DFT results

crystal; symmetry; system; method; remark; result; measured
rhombohedral ZIS; -; -; r2SCAN+D3(BJ); -; mean atomic volume 22.7 Å^3/atom; volume 22.65 Å³/atom (diffraction)
HfTaSi; #69; -; DFT (PBE); -; "unit-cell parameter a 5.157 Å; b 8.829 Å; c 9.126 Å; theoretical density 12.39 g/cm3; mean nearest-neighbour distance 2.668 Å; minimum interatomic distance 2.578 Å"; -
LaB4C2; Amm2; Hf substituting for La, 1 in 4; DFT (PBE); -; "unit-cell parameter a 3.929 Å; b 5.947 Å; c 5.711 Å; ⟨dNN⟩ (dopant site, 24-fold coordination) 2.998 Å; relative change in volume per atom -1.235 %"; -
LaYSb₂; #166; -; MACE-MPA-0 (machine-learned potential); -; "arithmetic mean of the Voigt and Reuss shear moduli 32.35 GPa; VRH-averaged elastic modulus E 80.80 GPa; elastic stiffness constant C11 94.85 GPa; elastic stiffness constant C12 29.14 GPa; elastic stiffness constant C13 37.89 GPa; elastic stiffness constant C33 83.16 GPa"; -
Na₂Mg₂SbAs; #51; (110) surface plane, film 6.7 angstroms in thickness; DFT (LDA); doubtful: it includes the strain energy of another functional's geometry; specific surface energy 0.66 J/m2; -
CoRhAl₆; #187; point defect Zn_Al (next to 3 Rh), 1 in every 24 substituted; DFT (PBE); -; substitution energy 0.20 eV; -
Cs2SnF6; P-3m1; (11-20) surface, 6.3 Å film; DFT (PBEsol); -; specific surface energy 0.25 J/m2; -
Ag2CuSn; P21/m; (010) surface, 9.1 Å film; optB86b-vdW; doubtful: it includes the strain energy of another functional's geometry; specific surface energy 0.87 J/m2; -
Sn₃S₂Se₄; #146; two-dimensional structure, number of layers: 1; DFT (PBE); -; effective mass of electrons 0.34 m_0; -
ordered Ga₀.₅Al₀.₅; #166; (101̄0) surface plane, film 6.7 angstroms in thickness; DFT (PBE); -; work function φ 4.29 eV; -
CsCrP₂Te₇; #5; -; HSEsol; -; magnetic moment per atom 0.27 Bohr magnetons per atom; -
ZrTaNb₂N₄; #156; -; r2SCAN+D3(BJ)-ATM; -; calculated Eg 0.00 eV; -
Ge4H; -; sheet, with Cl for the outermost H; DFT (PBE); -; "mean nearest-neighbour distance 2.365 Å; thickness excluding van der Waals radii 15.11 Å; nearest-neighbour separation between a substitutional atom and the host film 2.178 Å"; -
Sc2Al; P63/mmc; -; PET-MAD-S 1.6 (machine-learned potential); -; enthalpy of formation -0.38 eV atom⁻¹; -
Sc₅AlN₆; #12; (100) surface plane, film 19.9 angstroms in thickness; DFT (PBE); doubtful: it includes the strain energy of another functional's geometry; specific surface energy 1.03 J/m2; -
ordered In₀.₅Ga₀.₅Se; -; two-dimensional structure; DFT (PBEsol); doubtful; valence band maximum below the vacuum level 5.31 eV; -